## CaFeIrGe₂ (space group I4̄m2, no. 119), (100) in-plane biaxial strain of +1.5%
PBEsol results
net magnetization: 0.18 μB per atom

## Fe₆CoPt₂Rh (space group P4mm, no. 99)
SevenNet-0 (machine-learned potential) results
elastic modulus C44: 54.45 GPa
ν_VRH: 0.207
aggregate compressional wave velocity V_P: 3.049 km/s
isotropic aggregate V_S: 1.853 km/s
θ_D^el: 260.9 K

## MnGeN₂ (space group R3̄m, no. 166)
PBEsol results
remark: not the ground state
net magnetization: 0.00 μB per atom

## SrSnZr₂O₆ (space group R3, no. 146)
HSE06 results
a-axis length: 5.553 Å
cell parameter along the c axis: 18.00 Å
density: 5.024 g cm⁻³
mean nearest-neighbour (NN) spacing: 2.121 Å
shortest Sn–neighbor distance in the first coordination shell: 2.154 Å
maximum first-shell Sn–neighbour separation r_max: 2.154 Å

## TiNi₅Cu₂ (space group I4/mmm, no. 139), under biaxial strain of +1.6% in the (001) plane, other dimensions fixed
r2SCAN+rVV10 results
strain-induced change in total energy: 7.385 meV/atom
direction-averaged in-plane stress σ_ip (positive for tension): 6.460 GPa

## ordered Si₀.₅Sn₀.₅ (space group P3̄m1, no. 164), uniaxial [112̄0] strain of +1%
r2SCAN results
average volume per atom: 27.3 Å3/atom

## ordered Mg₀.₂₅Zn₀.₇₅Se (space group P4̄3m, no. 215), at the lattice parameters of MgZn₃Po₄
HISS results
average electron effective mass: 0.13 m0

## Mn₂GeAl (space group P4/mmm, no. 123)
PBEsol+SOC results
density of states within about 0.2 eV of the Fermi energy: 1.070 states/eV per atom
largest on-site spin moment: 1.295 Bohr magnetons
largest absolute orbital contribution to an atom's magnetic moment: 0.029 Bohr magnetons

## MnAu2Ag6 (space group P-1), -1% uniaxial strain along [100]
v2-sregTM results
density of states within about 0.2 eV of the Fermi energy: 0.340 states/eV per atom
spin polarisation near the Fermi level: -17.77 %
largest on-site spin moment: 4.028 Bohr magnetons

## AgCd₂GaO₄ (space group Aem2, no. 39)
r2SCAN results
reflectivity at 589 nm: 13.17 %
refractive index at 589 nm: 2.007
extinction coefficient at 589 nm: 0.451
refractive index at 193 nm: 1.832
extinction coefficient at 193 nm: 0.645

## AgAu₂CuIn₂ (space group P3m1, no. 156)
TM results
density of states within about 0.2 eV of the Fermi energy: 0.254 states/eV per atom

## CdZrO3 (space group R-3), at 6 GPa
r2SCAN results
a-axis length: 5.524 Å
cell parameter along the c axis: 14.61 Å
density: 6.495 g cm⁻³
mean nearest-neighbour (NN) spacing: 2.072 Å
Zr-site bond length averaged over the 6 nearest neighbours: 2.102 Å

## Au (space group Fm-3m), +1.5% biaxial strain in the (111) plane
r2SCAN results
extinction coefficient at 193 nm: 1.317

## Hf₂ZrN₂ (space group R3m, no. 160)
PET-OMat-S (machine-learned potential) results
G_VRH: 106.2 GPa
aggregate Young's modulus Y (VRH): 268.0 GPa
elastic modulus C11: 354.3 GPa
elastic modulus C12: 96.79 GPa
elastic modulus C13: 113.4 GPa
elastic modulus C33: 336.3 GPa

## KCaTa₂O₆ (space group Fm3̄m, no. 225), at the lattice parameters of KBaTa₂O₆
r2SCAN results
bulk modulus B_0: 176 GPa

## PdGa₅ (space group I4/mcm, no. 140)
PBEsol results
average volume per atom: 17.0 Å3/atom
lab value: volume = 17.33 Å³/atom (diffraction)

## LuPdAl (space group Pnma, no. 62)
PBEsol results
density of states within about 0.4 eV of the Fermi energy: 0.478 states/eV per atom

## Sc₂In₂As₃F₃ (space group C2, no. 5)
r2SCAN results
remark: doubtful
directionally averaged hole effective mass (harmonic mean): 1.272 m0

## ordered CdSi₀.₅Ge₀.₅P₁.₅Sb₀.₅ (space group P1, no. 1)
TASK results
directionally averaged hole effective mass (harmonic mean): 0.223 m0

## WPt₃ (space group P6₃/mmc, no. 194), at the lattice parameters of WRh₃
LDA results
density of states within about 0.2 eV of the Fermi energy: 0.610 states/eV per atom

## NbMn₂Ga (space group Fm3̄m, no. 225), spin-restricted
AM05 results
remark: doubtful: it includes the strain energy of another functional's geometry
energy relative to the FM-initialized state: 98.19 meV per Mn atom

## LaGe3 (space group P63/mmc), on the lattice of EuGe3
PBEsol+SOC results
calculated energy gap: 0.00 eV

## LiAlSiGeO₆ (space group P2, no. 3), under biaxial strain of +1% in the (010) plane, other dimensions fixed
LAK results
directionally averaged hole effective mass (harmonic mean): 2.500 m0
strain-induced change in total energy: 1.988 meV/atom
direction-averaged in-plane stress σ_ip (positive for tension): 2.721 GPa

## Rb₃RhH₆ (space group Fm3̄m, no. 225), pressurized to 6 GPa
HSE06 results
average volume per atom: 14.0 Å3/atom

## Ni₂CuAl₄ (space group R3̄m, no. 166)
EAM (force field) results
average volume per atom: 16.8 Å3/atom

## VMnFeMg (space group P4/nmm, no. 129)
PBEsol+SOC results
remark: doubtful
calculated energy gap: 0.00 eV

## In₂CS (space group I4̄2d, no. 122), uniaxial [110] strain of +1.5%
HSE06 results
average volume per atom: 20.7 Å3/atom

## AgIn₄AlSe₈ (space group P4̄2m, no. 111)
PBEsol+D3(BJ) results
remark: doubtful: it includes the strain energy of another functional's geometry
ΔE_f: -0.43 eV per atom

## InGa₂N₂Sb (space group P3m1, no. 156), at the lattice parameters of InAl₂N₂Sb
r2SCAN+rVV10 results
density of states within about 0.2 eV of the Fermi energy: 0.172 states/eV per atom

## ordered Sc₀.₄In₀.₄Ga₀.₂N (space group R3m, no. 160)
PET-OMat-S (machine-learned potential) results
G_VRH: 84.74 GPa
aggregate Young's modulus Y (VRH): 218.9 GPa
elastic modulus C11: 322.2 GPa
elastic modulus C12: 127.7 GPa
elastic modulus C13: 86.12 GPa
elastic modulus C33: 331.7 GPa

## BaTiV₂O₈ (space group P3̄m1, no. 164)
PBEsol results
remark: doubtful
directionally averaged hole effective mass (harmonic mean): 2.161 m0

## CaHgAl₄Ge₂ (space group R3̄m, no. 166)
PET-OMat-S (machine-learned potential) results
remark: without LO-TO splitting
highest optical phonon frequency at Γ: 292 cm-1